At the GGA-PBE level, Ag substituting for Zn (site 1 of 2) in beta-ZnP<sub>2</sub> (space group #14) (6.25% Ag doping) shows a unit-cell parameter a of 8.965 Å, a b of 7.339 Å, a length of lattice vector c of 7.551 Å, a mean dopant–neighbour distance over the 4 closest atoms of 2.479 Å and a relative change in volume per atom of 0.384 %.
At the PBE+D3(BJ) level, P substituting for S (site 2 of 3) in NbWS<sub>3</sub>Se (space group #25) (16.7% P doping) shows a unit-cell parameter a of 3.260 Å, a b of 12.02 Å, a length of lattice vector c of 5.676 Å, a mean dopant–neighbour distance over the 3 closest atoms of 2.439 Å and a relative change in volume per atom of -0.684 %.
At the GGA-PBEsol level, YSc<sub>2</sub>InN<sub>4</sub> (space group #139) shows a unit-cell parameter a of 4.641 Å, a length of lattice vector c of 9.212 Å, a mass density of 5.852 g/cm3, a mean nearest-neighbour distance of 2.303 Å and a separation of the closest pair of atoms of 2.302 Å.
At the GGA-PBE level, TiPdSi<sub>2</sub> (space group #31) shows a unit-cell parameter a of 3.921 Å, a b of 5.875 Å, a length of lattice vector c of 5.087 Å, a mass density of 5.964 g/cm3, a mean nearest-neighbour distance of 2.553 Å and a separation of the closest pair of atoms of 2.531 Å.
According to GGA-PBEsol, Bi substituting for Sb (next to 8 Cu and 4 Ni) in Ni<sub>3</sub>Cu<sub>3</sub>Sb<sub>2</sub> (space group #115) (1 of 8 replaced) has a unit-cell parameter a of 3.749 Å, a length of lattice vector c of 7.574 Å, a mean dopant–neighbour distance over the 12 closest atoms of 2.710 Å and a relative change in volume per atom of 1.052 %.
At the GGA-PBE level, B substituting for C (site 1 of 3) in Nb<sub>3</sub>W<sub>3</sub>C<sub>5</sub> (space group #8) (20% B doping) shows a unit-cell parameter a of 5.413 Å, a b of 9.503 Å, a length of lattice vector c of 5.402 Å, a mean dopant–neighbour distance over the 6 closest atoms of 2.219 Å and a relative change in volume per atom of 1.200 %.
At the GGA-PBEsol level, C substituting for N (next to 1 Nb and 3 Ti) in NbTiN2 (space group P3m1) (25% C) shows a unit-cell parameter a of 3.286 Å, a length of lattice vector c of 5.413 Å, a mean dopant–neighbour distance over the 4 closest atoms of 2.012 Å and a relative change in volume per atom of 2.679 %.
According to GGA-PBE, TlAlPAs (space group #160) has a unit-cell parameter a of 4.176 Å and a length of lattice vector c of 41.16 Å.
According to GGA-PBE, Al substituting for Hg in ordered Mg<sub>0.625</sub>Hg<sub>0.375</sub> (space group #193) (1 of 12 replaced) has a unit-cell parameter a of 8.366 Å, a length of lattice vector c of 5.817 Å, a mean dopant–neighbour distance over the 11 closest atoms of 3.046 Å and a relative change in volume per atom of -0.427 %.
At the GGA-PBEsol level, RhCo (space group Amm2) shows a unit-cell parameter a of 3.676 Å, a b of 3.682 Å, a length of lattice vector c of 10.74 Å, a mass density of 11.09 g/cm3, a mean nearest-neighbour distance of 2.511 Å and a separation of the closest pair of atoms of 2.479 Å.
According to GGA-PBE, P substituting for C in 3C-SiC (space group #216) (12.5% P doping) has a unit-cell parameter a of 4.486 Å, a mean dopant–neighbour distance over the 4 closest atoms of 2.178 Å and a relative change in volume per atom of 7.476 %.
According to GGA-PBEsol, ordered TiGe<sub>0.5</sub>Si<sub>1.5</sub> (space group #5) has a unit-cell parameter a of 4.821 Å, a b of 8.264 Å and a length of lattice vector c of 4.911 Å.
At the PBE+D3(BJ) level, Sb substituting for Se (site 2 of 5) in Pt<sub>3</sub>TeSe<sub>5</sub> (space group #156) (1 of 20 replaced) shows a unit-cell parameter a of 3.834 Å, a length of lattice vector c of 14.56 Å, a mean dopant–neighbour distance over the 3 closest atoms of 2.653 Å and a relative change in volume per atom of 0.753 %.
According to PBE+D3(BJ), Sb substituting for W in 2H-WSe<sub>2</sub> (1 of 8 replaced) has a unit-cell parameter a of 3.366 Å, a length of lattice vector c of 12.63 Å, a mean dopant–neighbour distance over the 6 closest atoms of 2.676 Å and a relative change in volume per atom of 4.206 %.
According to GGA-PBEsol, PdNiSi4 (space group R-3m) has a unit-cell parameter a of 3.936 Å, a length of lattice vector c of 19.42 Å, a mass density of 5.305 g/cm3, a mean nearest-neighbour distance of 2.364 Å and a separation of the closest pair of atoms of 2.320 Å.
At the PBE+D3(BJ) level, In substituting for V in WVS2Te2 (space group P-6m2) (1 in 4) shows a unit-cell parameter a of 3.267 Å, a length of lattice vector c of 13.54 Å, a mean dopant–neighbour distance over the 6 closest atoms of 2.867 Å and a relative change in volume per atom of 3.834 %.
At the DFT-LDA level, PtNiSi<sub>2</sub> (space group #31) shows a unit-cell parameter a of 3.477 Å, a b of 5.300 Å and a length of lattice vector c of 5.717 Å.
Experimentally, PbTiO3 (P4mm) has a = 3.896 Å (perovskite cell, c/a 1.063). According to r²SCAN, tetragonal PbTiO<sub>3</sub> (space group #99) has a unit-cell parameter a of 3.867 Å and a length of lattice vector c of 4.364 Å.
According to GGA-PBEsol, ordered Mg<sub>0.25</sub>Cd<sub>0.5</sub>Zn<sub>0.25</sub>O (space group #6) has a unit-cell parameter a of 5.275 Å, a b of 3.409 Å, a length of lattice vector c of 6.130 Å and a β (conventional cell) of 90.04 °.
According to GGA-PBE, PdAu (space group R-3m) has a unit-cell parameter a of 2.872 Å, a length of lattice vector c of 13.95 Å, a mass density of 15.17 g/cm3, a mean nearest-neighbour distance of 2.856 Å and a separation of the closest pair of atoms of 2.856 Å.
When SrPd2As2 (I4/mmm) is measured, a = 4.383, c = 10.179 Å. At the GGA-PBEsol level, SrPd<sub>2</sub>As<sub>2</sub> (space group #139) shows a unit-cell parameter a of 4.360 Å, a length of lattice vector c of 10.22 Å, a mass density of 7.694 g/cm3, a mean nearest-neighbour distance of 2.690 Å and a separation of the closest pair of atoms of 2.529 Å.
Experimentally, MoP (P-6m2) has a = 3.23, c = 3.207 Å (WC type, hexagonal). At the GGA-PBE level, WC-type MoP shows a unit-cell parameter a of 3.241 Å and a length of lattice vector c of 3.192 Å.
At the GGA-PBEsol level, Si<sub>5</sub>CGe<sub>4</sub> (space group #160) shows a unit-cell parameter a of 3.766 Å and a length of lattice vector c of 46.39 Å.
At the r²SCAN level, O substituting for F in matlockite-type SrFCl (space group #129) (25% O doping) shows a unit-cell parameter a of 4.202 Å, a length of lattice vector c of 6.829 Å, a mean dopant–neighbour distance over the 4 closest atoms of 2.520 Å and a relative change in volume per atom of 1.372 %.
According to GGA-PBEsol, Al substituting for Ge (site 1 of 5) in ordered Si<sub>1.75</sub>Ge<sub>1.25</sub>N<sub>4</sub> (space group #1) (1 of 5 replaced) has a unit-cell parameter a of 5.744 Å, a b of 7.957 Å, a length of lattice vector c of 8.003 Å, a mean dopant–neighbour distance over the 4 closest atoms of 1.859 Å and a relative change in volume per atom of 0.248 %.
At the GGA-PBEsol level, a 2D form of TiWTe<sub>3</sub>S shows a unit-cell parameter a of 3.412 Å, a b of 6.101 Å, a mean nearest-neighbour distance of 2.546 Å, a distance between the outermost atomic planes of 3.799 Å, an average distance between W and its 6 nearest neighbours of 2.669 Å and an average distance between Ti and its 6 nearest neighbours of 2.657 Å.
According to r2SCAN+D3(BJ), ordered HfS<sub>1.5</sub>Se<sub>0.5</sub> (space group #156) has a unit-cell parameter a of 3.660 Å and a length of lattice vector c of 11.93 Å.
According to GGA-PBE, Mo substituting for Zr in ZrTi2N3 (space group C2/m) (1 in 5) has a unit-cell parameter a of 5.346 Å, a b of 9.253 Å, a length of lattice vector c of 3.081 Å, a mean dopant–neighbour distance over the 6 closest atoms of 2.214 Å and a relative change in volume per atom of -1.417 %.
When AuCuSn2 (P-3m1) is measured, a = 4.26, c = 5.269 Å (single crystal, X-ray diffraction). According to GGA-PBEsol, AuCuSn2 (space group P-3m1) has a unit-cell parameter a of 4.226 Å, a length of lattice vector c of 5.251 Å, a mass density of 10.18 g/cm3, a mean nearest-neighbour distance of 2.671 Å and a separation of the closest pair of atoms of 2.625 Å.
According to GGA-PBEsol, Si substituting for Sb (next to 1 Al and 3 Ga) in Ga<sub>5</sub>AlSb<sub>6</sub> (space group #21) (8.33% Si doping) has a unit-cell parameter a of 6.086 Å, a b of 18.22 Å, a length of lattice vector c of 6.055 Å, a mean dopant–neighbour distance over the 4 closest atoms of 2.425 Å and a relative change in volume per atom of -2.436 %.
At the rev-vdW-DF2 level, ordered W<sub>0.5</sub>Mo<sub>0.5</sub>O<sub>3</sub> (space group #6) shows a unit-cell parameter a of 3.842 Å, a b of 3.740 Å and a length of lattice vector c of 7.291 Å.
At the r2SCAN+D3(BJ) level, Cl substituting for S (site 1 of 4) in Zr<sub>3</sub>PtS<sub>4</sub>Te<sub>4</sub> (space group #6) (1 of 8 replaced) shows a unit-cell parameter a of 6.501 Å, a b of 3.801 Å, a length of lattice vector c of 12.72 Å, a mean dopant–neighbour distance over the 3 closest atoms of 2.894 Å and a relative change in volume per atom of 0.215 %.